First-principles data

We ran HSE06 hybrid DFT on a neutral Rb monovacancy (12-fold site) in Rb$_{5}$H$_{3}$Cl$_{2}$ (C2/m) (30-atom host supercell) and found that its calculated largest spacing between adjacent energy levels near the Fermi level is 4.042 eV, its calculated energy gap between occupied and unoccupied states is 0.000 eV, its total spin moment m$_{s}$ of the cell is 1 μB and its largest local spin magnetic moment μ$_{spin}$ is 0.262 μB.
We ran MACE-MPA-0 (machine-learned potential) on WRu$_{3}$ (I4/mmm) and found that its frequency of the lowest Γ-point optical mode (negative values denote imaginary frequencies) is 94.91 1/cm.
When Ge replacing Zn (site 1 of 2) in Zn$_{3}$Ta$_{2}$O$_{8}$ (C2/c) (substitution level 1/6) is calculated with AM05, the calculated largest spacing between adjacent energy levels near the Fermi level is 2.523 eV and the calculated energy gap between occupied and unoccupied states is 2.523 eV. Experiment gives undoped Zn3Ta2O8 (C2/c) a band gap of 4.5 eV (powder, UV-Vis diffuse reflectance).
We ran HSE06 hybrid DFT on the MgHfZrPd (110) surface (P4mm) (d$_{slab}$ = 11.5 Å) (remark: doubtful: it includes the strain energy of another functional's geometry) and found that its surface energy per unit area is 1.64 J/m².